DFT results

Within PBEsol+DMFT at 600 K with a fixed double counting, paramagnetic, Ni2CoGe (space group I4/mmm) (double counting: fixed, kelvin: 600) is found to have an Eg (DMFT, paramagnetic) of 0.0 eV, an effective mass enhancement from dynamical mean-field theory of 2.2, a γ_DMFT per f.u. of 23.9 mJ/(mol K²), a largest long-lived local moment of the paramagnet along a single axis from dynamical mean-field theory of 0.8 μB and a maximum instantaneous local moment along a single axis (DMFT) of 1.56 μB. Within r²SCAN, Cu2AuZn (space group P4/nmm, #129) is found to have a magnetic moment of 0.00 μB/atom. Within r²SCAN+U, NiAlF6 (space group P-1) is found to have a maximum local magnetic moment of 0.96 μB and a magnetisation μ0M of 0.14 T. FeSi-type PdAl was studied in r²SCAN, where its calculated energy band gap equals 0.00 eV. YRuSi (space group Pnma, #62) was studied in r²SCAN, where its modulus of elasticity in shear equals 55 GPa and its tensile modulus equals 146 GPa. Within r²SCAN, NaSbTeO6 (space group P312, #149) is found to have a calculated Eg (direct) of 3.63 eV. Within r²SCAN+U, CoGe(BO3)2 (space group R-3, #148) is found to have a calculated density of 4.73 g/cc and a signed distance to the hull of all other phases (positive above) of 9 meV atom⁻¹. seifertite (SiO2) (space group Pbcn) was studied in r²SCAN0, where its magnetic moment equals 0.00 μB/atom. Within PBE, SrCeN2 (space group R-3m, #166) is found to have a modulus of elasticity in shear of 59.8 GPa and a tensile modulus of 153 GPa. Within r²SCAN+U, LiTlMnF6 (space group P312, #149) is found to have a magnetic moment of 0.00 μB/atom. Within r²SCAN, TlAuS2 (space group P4/mbm, #127) is found to have an optical dielectric constant calculated with r2SCAN of 9.45. Within r²SCAN+rVV10, CsTiF4 (space group P4/mmm) is found to have a ΔHf of -3.56 eV per atom. Within r²SCAN+rVV10, SrCu2S2 (space group I4/mmm, #139) is found to have an atomic volume of 17.5 A^3/atom. L21 GdCu2In was studied in PBE, where its maximum local magnetic moment equals 6.98 μB, its magnetisation μ0M equals 0.00 T, its magnitude of the spin polarisation P at the Fermi energy equals 0.0 % and its min(E_non-FM) − EFM equals -6 meV per magnetic atom. Tl3AgO2F4 (space group Pmc21, #26) was studied in r²SCAN, where its magnetic moment equals 0.00 μB/atom. Sb2SeS (space group P3m1) was studied in r²SCAN+rVV10, where its calculated density equals 5.47 g/cc, its cohesive energy of the solid equals 3.05 eV per atom and its electronic DOS g(EF) equals 0.02 per eV per atom. Within r²SCAN, Hf2Au2In (space group P42/mnm, #136) is found to have a calculated density of 14.46 g/cc, a signed distance to the hull of all other phases (positive above) of 23 meV atom⁻¹, a cohesive energy of the solid of 4.91 eV per atom and an electronic DOS g(EF) of 0.37 per eV per atom. Within r²SCAN, LaTa3O9 (space group P4/mmm, #123) is found to have a calculated density of 7.44 g/cc, a signed distance to the hull of all other phases (positive above) of 68 meV atom⁻¹ and a cohesive energy of the solid of 7.35 eV per atom. Cs2MgHgF6 (space group P4/mmm, #123) was studied in r²SCAN+rVV10, where its magnetic moment equals 0.00 μB/atom. MnSn2 (space group I4/mcm) was studied in r²SCAN+rVV10, where its atomic volume equals 20.6 A^3/atom. Measurements on it find a volume of 20.13 Å³/atom (diffraction). Mn2O4H (space group P2/m, #10) was studied in r²SCAN+U, where its magnetic moment equals 0.00 μB/atom. Within HSE06, NaLiTiO3 (space group C2) is found to have a calculated energy band gap of 4.94 eV. Within PBE, MoS2Cl3 (space group P-1, #2) is found to have an atomic volume of 27.9 A^3/atom. Within r²SCAN+U+rVV10, CuFeCl6 (space group P-1, #2) is found to have a ΔHf of -0.70 eV per atom. Within r²SCAN, Th3NiPt2Al3 (space group P-62m, #189) is found to have a ΔHf of -0.96 eV per atom. Within r²SCAN, NaAgF4 (space group C2/m, #12) is found to have a ΔHf of -1.87 eV per atom. Within r²SCAN+rVV10, CaI2 (space group Pnnm, #58) is found to have a ΔHf of -1.81 eV per atom. Experimentally, CaI2 (P-3m1) has a formation enthalpy of -536.8 kJ/mol (298.15 K). Within r²SCAN+U, KTlFe2O4 (space group R-3, #148) is found to have an atomic volume of 16.0 A^3/atom. NaFeP (space group P4/nmm, #129) was studied in r²SCAN, where its calculated density equals 3.56 g/cc, its signed distance to the hull of all other phases (positive above) equals -70 meV atom⁻¹ and its cohesive energy of the solid equals 3.53 eV per atom. Within r²SCAN, CeAl2Si2 (space group P-3m1, #164) is found to have a calculated energy band gap of 0.00 eV. Within the RPA on formation and cohesion (on PBEsol's orbitals), Na2AuAs (space group Cmcm) is found to have an E_f (RPA) of -0.53 eV per atom and a RPA atomization energy per atom of 2.54 eV per atom. CaSiF6 (space group R-3, #148) was studied in PBE, where its atomic volume equals 15.4 A^3/atom.